{"formula": "tetragonal silicon(IV) sulfide", "sg": "I-42d", "xc": "DFT (r2SCAN)", "unit-cell parameter a [Å]": 5.544, "c [Å]": 8.697, "D_calc [g/cc]": 2.291, "mean NN distance [Å]": 2.136, "experiment": "a = 5.42, c = 8.718 Å (X-ray diffraction); SiS2 (orthorhombic, Ibam): density 2.04 g/cm³"}
{"formula": "BaCu2GeS3Se", "sg": "P1", "xc": "DFT (r2SCAN)", "unit-cell parameter a [Å]": 6.173, "unit-cell edge length b [Å]": 6.264, "c [Å]": 6.290, "D_calc [g/cc]": 4.617, "mean NN distance [Å]": 2.383, "shortest bond length from S to its first coordination sphere [Å]": 2.223}
{"formula": "VRu2Zn", "sg": "P4/mmm", "case": "at 4 GPa", "xc": "DFT (r2SCAN)", "unit-cell parameter a [Å]": 2.975, "c [Å]": 5.913, "D_calc [g/cc]": 10.10, "mean NN distance [Å]": 2.560, "shortest bond length from Ru to its first coordination sphere [Å]": 2.548, "longest Ru–neighbour distance in the first coordination sphere [Å]": 3.038}
{"formula": "NiSiTa", "sg": "F-43m", "case": "under an applied pressure of 15 GPa", "xc": "DFT (r2SCAN)", "unit-cell parameter a [Å]": 5.509, "D_calc [g/cc]": 10.63, "mean NN distance [Å]": 2.386, "shortest bond length from Ta to its first coordination sphere [Å]": 2.386, "longest Ta–neighbour distance in the first coordination sphere [Å]": 2.386, "dilatation ΔV/V [%]": -6.268}
{"formula": "NbV3Ni8", "sg": "Immm", "xc": "DFT (r2SCAN)", "unit-cell parameter a [Å]": 4.284, "unit-cell edge length b [Å]": 7.661, "c [Å]": 8.576, "D_calc [g/cc]": 8.440, "mean NN distance [Å]": 2.445, "shortest bond length from Nb to its first coordination sphere [Å]": 2.490}
{"formula": "C3Ge5", "sg": "Cm", "case": "(001)-plane biaxial strain: +2%", "xc": "DFT (r2SCAN)", "unit-cell parameter a [Å]": 11.21, "unit-cell edge length b [Å]": 3.478, "c [Å]": 6.154, "D_calc [g/cc]": 5.583, "mean NN distance [Å]": 1.930, "shortest bond length from C to its first coordination sphere [Å]": 1.584}
{"formula": "MgHgO2", "sg": "R-3m", "xc": "hybrid DFT (HSE06)", "unit-cell parameter a [Å]": 3.217, "c [Å]": 18.07, "D_calc [g/cc]": 7.904, "shortest bond length from Mg to its first coordination sphere [Å]": 2.124, "longest Mg–neighbour distance in the first coordination sphere [Å]": 2.124}
{"formula": "Hg2In3Na3Te8", "sg": "P-4", "xc": "hybrid DFT (HSE06)", "unit-cell parameter a [Å]": 6.914, "c [Å]": 12.59, "D_calc [g/cc]": 5.063, "mean NN distance [Å]": 2.856, "shortest bond length from In to its first coordination sphere [Å]": 2.801, "longest In–neighbour distance in the first coordination sphere [Å]": 2.805}
{"formula": "Al2CuGaLa", "sg": "I4mm", "case": "(001)-plane biaxial strain: +1.5%", "xc": "DFT (r2SCAN)", "unit-cell parameter a [Å]": 4.304, "c [Å]": 10.57, "D_calc [g/cc]": 5.530, "mean NN distance [Å]": 2.600, "shortest bond length from Al to its first coordination sphere [Å]": 2.467, "longest Al–neighbour distance in the first coordination sphere [Å]": 3.043}
{"formula": "BaLiP", "sg": "P63/mmc", "xc": "DFT (r2SCAN)", "unit-cell parameter a [Å]": 4.509, "c [Å]": 8.723, "D_calc [g/cc]": 3.790, "mean NN distance [Å]": 2.867, "experiment": "a = 4.5, c = 8.605 Å (diffraction cell quoted from ICSD 416890)"}
{"formula": "copper aluminium disulphide (CuAlS2)", "sg": "P-4m2", "case": "under an applied pressure of 9 GPa", "xc": "DFT (r2SCAN)", "unit-cell parameter a [Å]": 3.615, "c [Å]": 5.150, "D_calc [g/cc]": 3.815, "mean NN distance [Å]": 2.219, "shortest bond length from Cu to its first coordination sphere [Å]": 2.220, "longest Cu–neighbour distance in the first coordination sphere [Å]": 2.220, "experiment": "CuAlS2 (chalcopyrite, I-42d) at ambient pressure: density 3.47 g/cm³"}
{"formula": "Ba2CuFO2", "sg": "R-3m", "xc": "DFT (r2SCAN)", "unit-cell parameter a [Å]": 4.224, "c [Å]": 25.06, "D_calc [g/cc]": 5.007, "mean NN distance [Å]": 2.235}
{"formula": "NiCuIn4", "sg": "P4/mmm", "case": "at 6 GPa", "xc": "DFT (r2SCAN)", "unit-cell parameter a [Å]": 4.300, "c [Å]": 6.120, "D_calc [g/cc]": 8.532, "mean NN distance [Å]": 2.626, "shortest bond length from Cu to its first coordination sphere [Å]": 2.659, "longest Cu–neighbour distance in the first coordination sphere [Å]": 2.659}
{"formula": "CdIn2O6Zn2", "sg": "R3m", "case": "under an applied pressure of 2.5 GPa", "xc": "hybrid DFT (HSE06)", "unit-cell parameter a [Å]": 3.430, "c [Å]": 42.88, "D_calc [g/cc]": 6.486, "mean NN distance [Å]": 2.032, "shortest bond length from O to its first coordination sphere [Å]": 1.931, "longest O–neighbour distance in the first coordination sphere [Å]": 2.175}
{"formula": "AlAsInSb", "sg": "Pmm2", "xc": "DFT (r2SCAN)", "unit-cell parameter a [Å]": 4.305, "unit-cell edge length b [Å]": 4.352, "c [Å]": 6.135, "D_calc [g/cc]": 4.889, "mean NN distance [Å]": 2.590, "shortest bond length from Al to its first coordination sphere [Å]": 2.519}
{"formula": "molybdenum monoarsenide (MoAs)", "sg": "P-6m2", "case": "uniaxial strain ∥ [0001]: -3%", "xc": "DFT (r2SCAN)", "unit-cell parameter a [Å]": 3.387, "c [Å]": 3.223, "D_calc [g/cc]": 8.860, "mean NN distance [Å]": 2.534, "shortest bond length from As to its first coordination sphere [Å]": 2.534, "longest As–neighbour distance in the first coordination sphere [Å]": 2.534}